hexagonal TiWC₂ (P6₃/mmc, hexagonal) (pH: 1) was studied in a Pourbaix diagram (r2SCAN, with tabulated energies of ions and oxides), where its Pourbaix decomposition energy at pH 1 and 0.3 V equals 1.68 eV/atom, its fraction of atoms, not counting oxygen and hydrogen, that pass into solution or the gas phase at pH 1 and a potential of 0.3 V equals 75 % and its volume ratio of oxygen-containing solid products to the parent phase at pH 1 and 0.3 V equals 1.3. cubic MoFeGe (F-43m, cubic) was studied in r2SCAN, where its incompressibility equals 219 GPa. Within HSE06, hexagonal Yb₅(PO₄)₃(OH) (P6₃, hexagonal) is found to have a calculated minimum direct band gap of 2.12 eV. monoclinic AgCd₃InTeSe₄ (Cm, monoclinic) was studied in HSE06, where its calculated minimum direct band gap equals 1.04 eV and its calculated energy gap including spin-orbit interaction equals 0.97 eV. Within r2SCAN+rVV10, against HSE06's band edges, the point defect Hᵢ in triclinic In₂Ga₈As₉P (P1, triclinic) is found to have a donor ionization energy ΔED from the conduction band edge of 0.64 eV, an acceptor ionization energy of 0.69 eV, an ionization energy of the deepest defect level, measured from the nearer band edge of 0.64 eV and a ΔE_form(H_i, q = +1) at the VBM of 1.42 eV. Within TASK, tetragonal SrNd₂Ga₂O₇ (P4₂/mnm, tetragonal) (remark: 4f levels left out) is found to have a calculated energy difference ΔEg between the smallest direct and fundamental band gaps in TASK of 0.00 eV. Within r2SCAN+D4, trigonal Ti₃P₂SI (P3m1, trigonal) is found to have a crystal density of 4.57 g/cm³, an energy relative to competing phases of 131 meV atom⁻¹ and a density of states at the Fermi level of 0.60 per eV per atom. Within r2SCAN+rVV10, trigonal VSb₂I₂ (P-3m1, trigonal) is found to have a volume per atom of 34 Å^3/atom. Within HSE06, monoclinic CuHgBe₂InTe₅ (P2₁, monoclinic) is found to have a volume per atom of 28 Å^3/atom. The (11-2) surface of MgRhSn2 (P21/c) was studied in r2SCAN, where its WF equals 4.0 eV. The point defect Ge_As in tetragonal MgGa₂SiAs₄ (I-42m, tetragonal) was studied in r2SCAN, against HSE06's band edges, where its ionization energy of the deepest defect level, measured from the nearer band edge equals 0.69 eV, its acceptor ionization energy equals 0.69 eV, its classical carrier capture barrier ΔEb equals 0.29 eV and its acceptor-related photoluminescence band maximum ħω_max equals 0.58 eV. The (001) surface of tetragonal Na₂NiCuAl₄Si₂ (I4/mmm, tetragonal) (non-spin-polarized) was studied in r2SCAN, where its γ_surf equals 0.2 J m⁻². The (012) surface of monoclinic CuP₁₅ (P2₁/c, monoclinic) was studied in r2SCAN, where its γ_surf equals 0.1 J m⁻². The (112) surface of tetragonal Hf₃GeO₈ (I-42m, tetragonal) was studied in r2SCAN, where its γ_surf equals 1.5 J m⁻². Within r2SCAN+U, monoclinic Co₇AuAs₁₆O₄₈ (C2/m, monoclinic) is found to have a volume per atom of 10 Å^3/atom. trigonal Y₂AuGaO₅ (P31m, trigonal) was studied in r2SCAN, where its volume per atom equals 14 Å^3/atom. Within r2SCAN, tetragonal Mn₂Co₃IrSi₂ (P-4m2, tetragonal) is found to have a net spin moment of 1.2 μB per atom. The (121) surface of tetragonal Hg₁₀TiGe₄Te₂₀ (I-4, tetragonal) was studied in r2SCAN+rVV10, where its γ_surf equals 0.4 J m⁻². PbGaF7 (P21/c) was studied in r2SCAN+rVV10, where its E_f equals -2.5 eV/atom. The (001) surface of tetragonal La₅Au₂Bi₃Sb₂ (I4/mmm, tetragonal) was studied in r2SCAN, where its non-dissociative H₂ adsorption energy with the r2SCAN functional equals -0.12 eV. orthorhombic GaAlO₃ (Pna2₁, orthorhombic) was studied in r2SCAN, where its incompressibility equals 206 GPa. cubic In₃Ga₅O₁₂ (Ia-3d, cubic) was studied in DD-r2SCANH with spin-orbit coupling, where its difference between the lowest direct and fundamental band gaps (E_dir − Eg) in DD-r2SCANH equals 0.00 eV. Within r2SCAN+D4, V(NH3)O2F (Pc) is found to have an E_f of -1.6 eV/atom. BaRh8Ga6Bi2 (P4/mmm) was studied in r2SCAN, where its crystal density equals 10.08 g/cm³, its energy relative to competing phases equals 4 meV atom⁻¹, its E_coh equals 4.62 eV/atom and its density of states at the Fermi level equals 0.29 per eV per atom.